{"compound": "tetragonal Ga5CoPu", "space_group": "P4/mmm", "method": "r2SCAN", "crystal density [g/cc]": 9.03, "decomposition energy (negative if stable) [meV/atom]": -42, "cohesion energy [eV per atom]": 3.59, "DOS(EF) [per eV per atom]": 0.48}
{"compound": "tetragonal ReV2O6", "space_group": "P42/mnm", "method": "r2SCAN", "average volume per atom [Å³ per atom]": 10.3}
{"compound": "trigonal FeGe10", "space_group": "P-3m1", "method": "r2SCAN", "average volume per atom [Å³ per atom]": 21.8}
{"compound": "tetragonal sodium hydroxide", "space_group": "I41md", "method": "r2SCAN", "compression modulus [GPa]": 45}
{"compound": "monoclinic In9Zn", "space_group": "C2/m", "system": "no spin", "method": "r2SCAN", "crystal density [g/cc]": 7.24, "cohesion energy [eV per atom]": 2.27, "DOS(EF) [per eV per atom]": 0.449}
{"compound": "CuFeF5", "space_group": "P2/m", "method": "PBE", "ΔEf [eV per atom]": -1.87}
{"compound": "tetragonal Ca2Ba3Cl9", "space_group": "I-4m2", "method": "r2SCAN+rVV10", "crystal density [g/cc]": 3.10, "cohesion energy [eV per atom]": 4.38, "DOS(EF) [per eV per atom]": 0.029}
{"compound": "trigonal MnBaO2", "space_group": "P3121", "method": "r2SCAN+U", "crystal density [g/cc]": 5.31}
{"compound": "tetragonal Fe2Sr2O5", "space_group": "I-42m", "method": "r2SCAN+U", "calculated Eg^dir [eV]": 2.88, "experimental value": "Fe2Sr2O5 (Ima2): band gap 2.0 eV (film, optical transmission edge)"}
{"compound": "monoclinic cesium tetrathiotungstate", "space_group": "Pm", "method": "HSE06", "calculated bandgap energy [eV]": 3.07}
{"compound": "fergusonite yttrium niobate", "method": "G0W0 with the Bethe-Salpeter equation (from r2SCAN)", "lowest zero-momentum exciton energy EX (G0W0/BSE) [eV]": 4.87, "calculated exciton binding energy Eb accounted for in the optical band gap [eV]": 0.94}
{"compound": "tetragonal Mn2Sr3O7", "space_group": "I4/mmm", "method": "r2SCAN+U", "crystal density [g/cc]": 5.56, "decomposition energy (negative if stable) [meV/atom]": 13}
{"compound": "YAu2Sn", "space_group": "Fm-3m", "method": "r2SCAN", "average volume per atom [Å³ per atom]": 21.4}
{"compound": "tetragonal FeFr2F7", "space_group": "I4/mmm", "method": "r2SCAN+U", "average volume per atom [Å³ per atom]": 19.0}
{"compound": "orthorhombic BeV2B", "space_group": "Amm2", "method": "r2SCAN", "average volume per atom [Å³ per atom]": 9.7}
{"compound": "UTaO5", "space_group": "Pma2", "method": "r2SCAN+rVV10", "calculated Eg^dir [eV]": 1.11}
{"compound": "hexagonal ScY2H3Te3", "space_group": "P63/mmc", "method": "r2SCAN+rVV10", "calculated bandgap energy [eV]": 1.56}
{"compound": "tetragonal AlNiCs2O4", "space_group": "I-4", "method": "r2SCAN+U", "total magnetic moment per atom [μB/atom]": 0.00}
{"compound": "tetragonal VRbO2", "space_group": "I-42d", "method": "r2SCAN+U", "ΔEf [eV per atom]": -2.14}
{"compound": "MnBeGe", "space_group": "P63/mmc", "method": "r2SCAN+rVV10", "ΔEf [eV per atom]": -0.02}
{"compound": "monoclinic Lu2Sr2S5", "space_group": "Cm", "method": "r2SCAN+rVV10", "average volume per atom [Å³ per atom]": 24.5}
{"compound": "hexagonal silica", "space_group": "P63/mmc", "system": "no spin", "method": "r2SCAN+U", "crystal density [g/cc]": 1.00, "experimental value": "SiO2 (amorphous, silica glass): density 2.21 g/cm³"}
{"compound": "tetragonal Mn2OBr2", "space_group": "I4/mmm", "method": "r2SCAN+U", "total magnetic moment per atom [μB/atom]": 0.00}
{"compound": "α-yttrium trialuminide", "method": "r2SCAN", "compression modulus [GPa]": 74}
{"compound": "monoclinic strontium metavanadate", "space_group": "C2/m", "method": "r2SCAN+rVV10", "ΔEf [eV per atom]": -2.84}
{"compound": "orthorhombic Fe3MnGe2", "space_group": "Amm2", "method": "r2SCAN", "total magnetic moment per atom [μB/atom]": 1.61}
{"compound": "trigonal WSe3Br6", "space_group": "P-3", "method": "r2SCAN+rVV10", "total magnetic moment per atom [μB/atom]": 0.00}
{"compound": "orthorhombic AlNi2NaO6", "space_group": "Cmcm", "method": "r2SCAN+rVV10", "crystal density [g/cc]": 4.00, "cohesion energy [eV per atom]": 4.90}
{"compound": "demicheleite-(I) (BiSI)", "space_group": "Pnma", "method": "vdW-DF3-opt2", "crystal density [g/cc]": 6.69, "decomposition energy (negative if stable) [meV/atom]": -19, "experimental value": "density 6.75 g/cm³ (paraelectric phase I, X-ray density)"}
{"compound": "rhombohedral SeIBr", "space_group": "R3", "method": "r2SCAN+D4", "average volume per atom [Å³ per atom]": 37.9}
{"compound": "monoclinic Mo3V2SiB2", "space_group": "C2", "method": "r2SCAN", "crystal density [g/cc]": 7.65, "decomposition energy (negative if stable) [meV/atom]": -11, "cohesion energy [eV per atom]": 6.04, "DOS(EF) [per eV per atom]": 0.48}
{"compound": "monoclinic niobium oxytriiodide", "space_group": "C2", "method": "DD-r2SCANH with spin-orbit coupling", "calculated bandgap energy [eV]": 1.73}